Within DFT (r2SCAN), HfSiO₄ [F4̄3m] (at 1.5 GPa) is found to have a calculated minimum direct band gap of 5.406 eV. Within PBE0@PBE, ordered Sn₀.₅Si₀.₅O₂ [Pmma] is found to have a calculated minimum direct band gap of 5.009 eV. Within DFT (r2SCAN), TaNbO₅ [Pmm2] is found to have a calculated minimum direct band gap of 3.005 eV. Within HSE06@PBE, SnHf3O8 [P3m1] (-2% biaxial strain in the (10-10) plane) is found to have a calculated minimum direct band gap of 5.556 eV. Within hybrid DFT (HSE06), Pb₂HfTiO₆ [Fm3̄m] (-2.25% equibiaxial strain in (001)) (remark: doubtful: the step to a band edge, which was taken from another method's bands, may not hold here) is found to have a calculated minimum direct band gap of 3.841 eV. Within PBE+D3(BJ), ordered GaTe₀.₅Se₀.₅ [R3m] (at 2 GPa) (remark: doubtful: the gap is so narrow that the bands may be crossed or inverted) is found to have a calculated minimum direct band gap of 0.186 eV. Experimentally, GaTe0.5Se0.5 (alloy, monoclinic, C2/m) has a band gap of 1.8 eV (nanostructure, photoluminescence). Within HSEsol, GaIn₂PAs₂ [P3m1] is found to have a calculated minimum direct band gap of 0.691 eV. Within HSE06@PBE, a two-dimensional structure of MoO₂Br₂ is found to have a calculated minimum direct band gap of 2.714 eV. GaAl₂N₃ [Cm] (ε = +3% along [100], all other strain components zero) was studied in HSE06@PBE, where its calculated minimum direct band gap equals 4.117 eV. In experiments on GaAl2N3 (alloy, P63mc), the band gap is 4.87 eV (film, optical transmittance and reflectance). Sc₃AlB₂N₆ [Cm] was studied in hybrid DFT (HSE06), where its calculated minimum direct band gap equals 3.290 eV. Within hybrid DFT (HSE06), ordered SbTe₀.₅Se₀.₅ [P3m1] (remark: doubtful: the gap is so narrow that the bands may be crossed or inverted) is found to have a calculated minimum direct band gap of 0.119 eV. GaBN₂ [Pmm2] was studied in DFT (LDA), where its calculated minimum direct band gap equals 2.417 eV. Within PBE0, RuAsSb [Pmn21] is found to have a calculated minimum direct band gap of 1.715 eV. Within GW (G0W0 from PBE), ordered Al₀.₅Ga₀.₅As [P4̄m2] (+1.6% equibiaxial strain in (001)) is found to have a calculated minimum direct band gap of 1.576 eV. Bi₂Te₂Se [R3̄m] (-4.5% equibiaxial strain in (0001)) was studied in r2SCAN+rVV10, where its calculated minimum direct band gap equals 0.665 eV. In the lab, unstrained Bi2Te2Se (kawazulite, rhombohedral tetradymite-type, R-3m) shows a band gap of 0.3 eV (single crystal, 295 K, infrared reflectance with Kramers-Kronig analysis). Within r2SCANh, LaAlO₃ [P3m1] is found to have a calculated minimum direct band gap of 4.112 eV. In experiments on LaAlO3 (perovskite, R-3c), the band gap is 5.6 eV.